Formula & Symmetry & System & Method & Remark & Result & experiment \\
\hline
Te & Pm-3m & (001) in-plane biaxial strain of +1% & DFT (LDA) & doubtful & elastic strain energy 1.982 meV per atom & - \\
AsFe4 & Pm-3m & - & DFT-r2SCAN & doubtful: the cell is unstable against strain in DFT & second-order elastic constant C11 177.1 GPa; second-order elastic constant C12 79.32 GPa; second-order elastic constant C44 -88.56 GPa & - \\
ZB InP & - & +1% (001) biaxial strain, out-of-plane dimension fixed & PBE+D3 & - & elastic strain energy 2.166 meV per atom; half-trace of the in-plane stress tensor (compression negative) 1.286 GPa & - \\
Al3As3GaSb & Ima2 & - & PET-OMat-S (machine-learned potential) & - & enthalpy of formation -0.3 eV atom⁻¹ & - \\
NiIn4 & I4/mmm & - & PET-OMat-S (machine-learned potential) & - & V/N 23 Å³/atom & - \\
B4N7Sb3 & Cm & at 2 GPa & LAK & - & calculated band gap 0.4 eV & - \\
NiRu & R-3m & - & DFT-PBEsol & - & calculated band gap 0.0 eV & - \\
B2Cd2O5 & P-1 & (010) in-plane biaxial strain of +1% & DFT-PBE & - & lattice constant a 3.560 Å; b 6.403 Å; c lattice constant 10.18 Å; ρ_calc 4.873 g/cm³; nearest-neighbor distance averaged over all atoms 1.569 Å; min. Cd–1NN distance 2.240 Å & B2Cd2O5 (P-1): a = 3.449, b = 6.36, c = 9.95 Å (X-ray structure determination, on the paper's own axes) \\
NbO6SnSr2 & P4/mmm & - & BLYP & - & enthalpy of formation -2.6 eV atom⁻¹ & - \\
L12 FeNi3 & - & (001) in-plane biaxial strain of -4.5% & PET-OMat-S (machine-learned potential) & - & elastic strain energy 39.50 meV per atom; half-trace of the in-plane stress tensor (compression negative) -14.60 GPa & - \\
CoP4 & Immm & - & DFT (LDA) & - & V/N 14 Å³/atom & - \\
tetradymite-type Sb2SeTe2 & R-3m & +0.75% biaxial strain in the (0001) plane & PBE+D3(BJ) & - & ε⊥ (normal to the (0001) plane) -0.839 % & - \\
Al4N6ScY & Cm & - & PET-OMAD-S (machine-learned potential) & without LO-TO splitting & highest optical phonon frequency at Γ 752 cm^-1 & - \\
KRb3Ni2O4 & Amm2 & +2.4% biaxial strain in the (001) plane, other dimensions held & DFT-HSE06 & - & net spin moment 0.4 μ_B/atom & - \\
NbSi8TaTi2 & Pmm2 & - & PET-OMat-S (machine-learned potential) & without LO-TO splitting & highest optical phonon frequency at Γ 441 cm^-1 & - \\
Se5TaV & I4mm & - & PET-MAD-S 1.6 (machine-learned potential) & - & V/N 37 Å³/atom & - \\
LaTe2 & Pa-3 & - & SevenNet-0 (machine-learned potential) & doubtful: it includes the strain energy of another functional's geometry & enthalpy of formation -1.2 eV atom⁻¹ & - \\
BiSb3Te6 & R3m & -3.6% uniaxial strain parallel to [1-100] & PBE+D3 & - & elastic strain energy 7.436 meV per atom; applied uniaxial stress (σ > 0 for tension) -1.935 GPa & - \\
Pb3CdS2Te2 & P4/mmm & - & PET-MAD-S 1.6 (machine-learned potential) & - & enthalpy of formation -0.5 eV atom⁻¹ & - \\
O4Re3 & R-3m & at 3 GPa & DFT-PBEsol & - & V/N 10 Å³/atom & - \\
In4AlAs5 & R3m & +1.5% shear strain between [0001] and [1-100] & DFT-r2SCAN & - & elastic strain energy 0.523 meV per atom; tangential stress 0.406 GPa & - \\
CaP4Pd4Zr & C2/m & - & LAK & - & electronic DOS in a window of about ±0.2 eV centered on the Fermi energy 0.300 states/eV per atom & - \\
body-centered cubic Mo & - & - & MS2 & - & electronic DOS in a window of about ±0.2 eV centered on the Fermi energy 0.585 states/eV per atom; average Fermi velocity 8.146 10⁵ m/s & - \\
SrBeTiPb2 & P4/nmm & +1.5% biaxial strain in the (001) plane, other dimensions held & DFT-PBE & doubtful & min. Pb–1NN distance 2.607 Å; longest Pb bond length in the first coordination shell 2.758 Å & - \\
HfO8TiZr2 & P2/m & (001) in-plane biaxial strain of +2% & DFT-r2SCAN & - & elastic strain energy 9.278 meV per atom; half-trace of the in-plane stress tensor (compression negative) 6.084 GPa & - \\
ZnSO4 & I-4 & - & HSE06@PBE & - & calculated Eg^dir 7.138 eV & - \\
BrPTi2 & P-6m2 & - & AM05 & - & electronic DOS in a window of about ±0.2 eV centered on the Fermi energy 0.611 states/eV per atom; average Fermi velocity 2.246 10⁵ m/s & - \\
Li7O6Zr & R3 & - & DFT-r2SCAN & doubtful: it includes the strain energy of another functional's geometry & enthalpy of formation -2.3 eV atom⁻¹ & - \\
GeSn2N4 & P21/m & - & DFT-PBE & - & electron band mass 0.11 m0 & - \\
SSe6TeZr4 & P3m1 & (0001) in-plane biaxial strain of -1% & GFN1-xTB (tight binding) & doubtful: it relaxed to a cell whose proportions differ from the given one's by over 8% & V/N 24 Å³/atom & - \\
Si7Sn & Cm & +3% uniaxial strain parallel to [100] & DFT-r2SCAN & - & V/N 22 Å³/atom & - \\
Ag2EuO2 & I41/amd & - & PBE+U & - & V/N 17 Å³/atom & - \\